In5AlP6 [#115]
functional: SCAN
volume: 24.6 Å³ per atom

lutetium orthotantalate [#119]
functional: PBE
volume: 14.4 Å³ per atom
measured: LuTaO4 (P2/c): volume 11.92 Å³/atom (diffraction)

omega-phase titanium
functional: GFN1-xTB (tight binding)
volume: 18.2 Å³ per atom
measured: Ti (P63/mmc): volume 17.66 Å³/atom (diffraction)

ordered Sn0.5Ge0.5O2 [#31], +1% uniaxial strain parallel to [100]
functional: PET-OMAD-S (machine-learned potential)
volume: 10.8 Å³ per atom

CuAu-ordered In0.5Ga0.5P
functional: r2SCAN
volume: 22.9 Å³ per atom

BaSrHf2O6 [#123], +3% equibiaxial strain in (001)
functional: PBEsol
volume: 14.7 Å³ per atom

ordered Hf0.75Zr0.25O2 [#115], -0.75% equibiaxial strain in (100)
functional: PBEsol
volume: 10.8 Å³ per atom

Fe3Co7 [#38], -2% equibiaxial strain in (001)
functional: SevenNet-0 (machine-learned potential)
volume: 10.7 Å³ per atom

La4Rh3 [#220], +1% equibiaxial strain in (110)
functional: r2SCAN
volume: 26.1 Å³ per atom
measured: unstrained La4Rh3 (I-43d): volume 25.70 Å³/atom (diffraction)

GeF2 [Pnma], -0.75% biaxial strain in the (001) plane
functional: PBE+D3(BJ)
volume: 16.3 Å³ per atom
measured: unstrained GeF2 (P212121): volume 16.73 Å³/atom (diffraction)

Li8ZrO6 [#148]
functional: rigid-ion Morse (force field)
volume: 9.1 Å³ per atom

wurtzite indium monophosphide, +1.5% uniaxial strain parallel to [0001]
functional: PET-OMat-S (machine-learned potential)
volume: 26.7 Å³ per atom
measured: unstrained InP (F-43m): volume 25.41 Å³/atom (diffraction)